r²SCAN+rVV10 gives Tl₂Hg₃Te₄ (C2/c, No. 15) a theoretical least direct gap of 0.96 eV. In experiments on it, the optical gap is 0.9 eV (at an unstated temperature).
r2SCAN gives HfNb₄Sb₄ (I4/m, No. 87) a density of 8.76 g/cm³, an energy above competing phases of 52 meV/atom, a cohesive energy of 5.07 eV/atom and a states at Fermi level of 0.43 per eV per atom.
r²SCAN+rVV10 gives Pr₄UN₅ (I4/m, No. 87) (remark: 4f moments left out) a net magnetic moment of 0.00 μB/atom.
r²SCAN+rVV10 predicts that Cu₃Ta₁₄S₂₄ (P1, No. 1) has a shear modulus of 63 GPa and a Young's modulus of 159 GPa.
r2SCAN gives a neutral vacant N site (Vac_N) in alpha″-Fe₈N a change of the net moment by a vacancy of 0.49 μB.
r²SCAN+rVV10 gives Cu4TiS4 (I-42m) a volume of 16.9 Å³/atom.
RPBE predicts that the (101) surface of Sc3InS (Pnma) has an adsorption energy of N by RPBE of -3.02 eV.
HSEsol gives Cs₇NaHg₄Ge₄Te₁₆ (C2, No. 5) a net magnetic moment of 0.00 μB/atom.
r2SCAN predicts that LaRhPdGe2 (P4/nmm) has a volume of 19.0 Å³/atom.
r2SCAN predicts that Au₄Ga₃Sb₃(0001) surface (P3m1, No. 156) has a surface energy of 0.40 J/m2.
r2SCAN predicts that ZnBe2S3 (Fdd2) has a density of 3.11 g/cm³, an energy above competing phases of 19 meV/atom and a cohesive energy of 4.11 eV/atom.
HSEsol predicts that Cu₈In₄Al₄PTe₁₅ (P1, No. 1) has a volume of 27.4 Å³/atom.
r²SCAN+rVV10 predicts that Na₃GeTe₃(010) surface (P2₁/c, No. 14) has a surface energy of 0.27 J/m2.
r²SCAN+rVV10 predicts that Cu2InSe3 (Cc) has a volume of 22.6 Å³/atom.
r2SCAN predicts that Hf₂Ga₃C₄ (P6₃/mmc, No. 194) has a formation energy of -0.20 eV/atom.
RPBE gives the (102) surface of CuHgSe2 (I-42d) (remark: on (102), C next to Se, O to Hg and Se) a barrier to splitting gaseous CO2 in RPBE of 2.661 eV, a transition-state energy for splitting CO2 in RPBE of 2.66 eV and an energy of CO2's fragments side by side in RPBE of 2.23 eV.